First-principles data

Q: What does DFT (PBE) give for a (010)-oriented surface of vanadium hafnium tantalum carbide V2HfTa2C5 [Imm2] (4.4 Å film)?
A: The work function is 3.4 eV.

Task: estimate the DFT (PBE) result for a (101) slab of calcium cobalt arsenide CaCo2As2 (about 11 Å thick (on the ordered crystal's own axes), with Sb for the outermost As) (remark: doubtful: the cell isn't fully relaxed).
Answer: work function 4.3 eV

As measured, SnS (Pnma) has an electron affinity of 3.65 eV (single crystal, 300 K, XPS and IPES).
Task: estimate the DFT-LDA result for a (010)-oriented surface of SnS (tin monosulfide) [Pnma] (10.0 Å film).
Answer: electron affinity 4.4 eV

Task: estimate the PBE+D3 result for Cl substituting for S in SbSBr [Pnma] (1 in 8) (remark: doubtful: it includes the strain energy of another functional's geometry).
Answer: substitution energy 0.5 eV

Task: estimate the DFT (PBE) result for TlI (thallium(I) iodide) [I4/mmm] (under +1% of biaxial strain in the (001) plane).
Answer: lattice constant a 5.089 Å and lattice constant c 7.112 Å

Task: estimate the PBE+D3(BJ) result for Bi2Sb2STeSe4 [Pm].
Answer: mean spacing of the layers 9.543 Å

Task: estimate the DFT-LDA result for ordered SiSe0.5S1.5 [Cm].
Answer: electron effective mass 0.85 m_e

Measurements on Ti (P63/mmc) find a volume of 17.66 Å³/atom (diffraction).
Task: estimate the PET-OMat-S (machine-learned potential) result for α-titanium [P63/mmc].
Answer: volume 17 Å³/atom

Q: What does DFT (PBE) give for the (100) intermetallic NiPt surface [C2/m] (17.4 Å film)?
A: The work function is 5.4 eV.

Task: estimate the optB86b-vdW result for a two-dimensional crystal of GeBiSbTe4 [C2/m] (1 layer).
Answer: ionization potential 5.2 eV

Task: estimate the PBE+D3(BJ) result for a sheet of LuVS6 [Pm] (1 layer) (remark: doubtful).
Answer: work function 4.7 eV

Task: estimate the r2SCAN meta-GGA result for Hf2CuAl3 [R-3m].
Answer: density of states within about 0.4 eV of the Fermi level 0.621 states/eV per atom

Q: What does DFT (PBE) give for a neutral F interstitial in Ge [I41/amd] (under +1% of biaxial strain in the (001) plane, 32-atom cell, from the pure elements) (remark: doubtful: it includes the strain energy of another functional's geometry)?
A: The formation energy is -1.7 eV.

Experimentally, AlCu (body-centered orthorhombic) has a band gap of 0 eV (metallic, no gap).
Task: estimate the WC result for intermetallic AlCu [P4/mmm].
Answer: computed band gap 0.0 eV

Q: What does DFT (PBE) give for ordered Zr0.5Ti0.5Te2 [P2/m]?
A: The density of states within about 0.4 eV of the Fermi level is 0.430 states/eV per atom.

Q: What does vdW-DF give for a (11-20)-oriented surface of magnesium cadmium zinc oxide Mg2CdZnO4 [R3m] (4.7 Å film)?
A: The surface energy is 1.6 J/m2.

Q: What does WC give for the (11-20) ordered Sc0.75In0.25N surface [R-3m] (6.4 Å film)?
A: The electron affinity is 2.8 eV.

Measurements on HfSi2 (Cmcm) find a work function of 4.51 eV (298 K).
Q: What does DFT (PBEsol) give for the (001) C49 hafnium disilicide surface (3.6 Å film)?
A: The work function is 4.4 eV.

Task: estimate the PBEsol+D3(BJ) result for C at the As position (CAs) (site 3 of 3) in Ga4Al3As6Sb [I-4m2] (8.33% C).
Answer: computed widest gap near the Fermi level 0.816 eV and computed gap between filled and empty levels 0.000 eV

Task: estimate the DFT (PBE) result for Bi at the Pb position (BiPb) in α-lead(II) fluoride [Pnma] (1 in 8).
Answer: lattice constant a 6.579 Å, lattice constant b 3.954 Å, lattice constant c 7.826 Å, mean distance from the doped site to its 7 nearest neighbours 2.421 Å and change in volume per atom 0.341 %

Task: estimate the DFT (PBEsol) result for As substituting for P in TaNbP2 [Imm2] (25% As).
Answer: density of states within about 0.4 eV of the Fermi level 0.244 states/eV per atom

Task: estimate the DFT (PBE) result for a (010)-oriented surface of titanium iridium oxide TiIrO4 [Cmmm] (9.8 Å film).
Answer: density of states within about 0.2 eV of the Fermi level 0.529 states/eV per atom

Task: estimate the DFT (PBE) result for W substituting for Nb in TaNbC2 [Pmma] (1 in 8) (remark: doubtful: it includes the strain energy of another functional's geometry).
Answer: substitution energy 1.2 eV

Measurements on GeFe2O4 (Fd-3m) find a volume of 10.63 Å³/atom (diffraction).
Task: estimate the MACE-MPA-0 (machine-learned potential) result for GeFe2O4 [Fd-3m].
Answer: volume 11 Å³/atom